With PBEsol, we obtain for Ge1 Zr2 (No. 140) a volume of 19 Å³ per atom.

With r2SCAN+rVV10, we obtain for AlB2-type CaSi2 a volume of 20 Å³ per atom. In experiments on CaSi2 (P-3m1), the volume is 22.25 Å³/atom (diffraction).

With r2SCAN+rVV10, we obtain for chalcopyrite AgAlSe2 a volume of 24 Å³ per atom. Measurements on it find a volume of 23.83 Å³/atom (diffraction).

With r2SCAN+rVV10, we obtain for AgAlSnS4 (Imma) a volume of 20 Å³ per atom.

Calculations on Na1 Pb7 (No. 225) with r2SCAN yield a volume of 30 Å³ per atom.

With r2SCAN, we obtain for Ta3Sb (Pm-3n) a volume of 18 Å³ per atom. As measured, it has a volume of 18.24 Å³/atom (diffraction).

With r2SCAN, we obtain for Sc2CS (R-3m) a volume of 15 Å³ per atom.

Calculations on O6 Sr1 Te1 Ti1 (No. 149) with HSE06 yield a volume of 14 Å³ per atom.